ordered Ge₀.₃Si₀.₇ (R3m, no. 160) was studied in DFT (PBE) (remark: without LO-TO splitting), where its ω_max(Γ) equals 489 1/cm. In the lab, Ge0.3Si0.7 (alloy, Fd-3m) shows a highest zone-centre phonon of 499 cm⁻¹ (film, Raman).

Within DFT (PBE), orthorhombic perovskite barium titanium oxide (+1.2% biaxial strain in the (100) plane) (remark: without LO-TO splitting) is found to have an ω_max(Γ) of 572 1/cm. As measured, unstrained BaTiO3 (Amm2) has a highest zone-centre phonon of 532 cm⁻¹ (Raman scattering).

Within MACE-MPA-0 (machine-learned potential), TaNiSi₂ (P4/mmm, no. 123) (remark: without LO-TO splitting) is found to have an ω_max(Γ) of 308 1/cm.

Within r2SCAN meta-GGA, rock-salt hafnium monocarbide (remark: without LO-TO splitting) is found to have an ω_max(Γ) of 421 1/cm.

Within Stillinger-Weber (force field), an isolated sheet of ordered W₀.₅Mo₀.₅Se₂ (remark: without LO-TO splitting) is found to have an ω_max(Γ) of 392 1/cm.

Within DFT (PBE), an isolated sheet of ordered GaTe₀.₅Se₀.₅ (remark: without LO-TO splitting) is found to have an ω_max(Γ) of 284 1/cm.

WMo₂ (Fmmm, no. 69) was studied in SevenNet-l3i5 (machine-learned potential) (remark: without LO-TO splitting), where its ω_max(Γ) equals 219 1/cm.

PbCd₅Se₅Te (Cm, no. 8) was studied in PET-MAD-S 1.6 (machine-learned potential) (remark: without LO-TO splitting), where its ω_max(Γ) equals 193 1/cm.